Simulation summary

According to DFT-PBEsol, the (110) surface of TaIrZn2 (space group F-43m) (10.9 Å film) has a calculated band-gap energy of 0.00 eV.
At the HSE12 level, the (010) surface of Ca2GaGeAs (space group P21/m) (4.1 Å film) shows a calculated band-gap energy of 1.00 eV.
At the DFT-HSE06 level, a slab model of the (110) surface of MnRhTe (roughly 11 angstroms thick, using the ordered phase's crystallographic axes) shows a calculated band-gap energy of 0.00 eV.
According to DD-PBE0, 2H-WSe2 (space group P63/mmc) has a calculated band-gap energy of 1.34 eV. As measured, it has a band gap of 1.2 eV (layer-type).
According to DFT-HSE06, a (010)-oriented CdSiPAs surface (space group Cc, #9) (film 12.2 angstroms in thickness) has a calculated band-gap energy of 1.59 eV.
At the DFT-HSE06 level, a (110)-oriented Y4ZnAl3 surface (space group P4/mmm, #123) (film 7.5 angstroms in thickness) shows a calculated band-gap energy of 0.00 eV.
According to DFT-HSE06, Be8Se7O (space group P3m1) has a calculated band-gap energy of 2.97 eV.
At the DFT-HSE06 level, Ca2Pt2Pd2P3 (space group I-4m2, #119) shows a calculated band-gap energy of 0.00 eV.
At the DFT-r2SCAN level, a (11-20)-oriented Pd2AsTe surface (space group P-6m2, #187) (film 7.9 angstroms in thickness) shows a calculated band-gap energy of 0.00 eV.
At the DFT-HSE06 level, MgSbSe2I (space group C2/m, #12) shows a calculated band-gap energy of 1.93 eV.
At the DFT-PBEsol level, a (001)-oriented Au2Ag surface (space group I4/mmm, #139) (film 18.4 angstroms in thickness) shows a calculated band-gap energy of 0.00 eV.
At the DFT-HSE06 level, W2MoGe2Si4 (space group I4mm, #107) shows a calculated band-gap energy of 0.00 eV.
At the r²SCAN-L level, a (010)-oriented V5Ge surface (space group Cmmm, #65) (film 6.1 angstroms in thickness) shows a calculated band-gap energy of 0.00 eV.
At the r²SCAN+SOC level, a (100)-oriented Ba2ThS6 surface (space group P4_2/nmc, #137) (film 8.2 angstroms in thickness) shows a calculated band-gap energy of 0.93 eV. As measured, bulk Ba2ThS6 (P42/nmc) has a band gap of 2.46 eV (optical measurement).
At the DFT-r2SCAN level, Ga4Sb3As (space group Cm, #8) shows a calculated band-gap energy of 0.00 eV. In the lab, GaAs0.25Sb0.75 (alloy, F-43m) shows a band gap of 0.68 eV (polycrystal, 300 K, optical).
At the DFT-r2SCAN level, a (0001)-oriented Rh surface (space group R-3m, #166) (film 6.5 angstroms in thickness) shows a calculated band-gap energy of 0.00 eV. When bulk Rh (phase not stated) is measured, the band gap is 0 eV (a metal, no gap).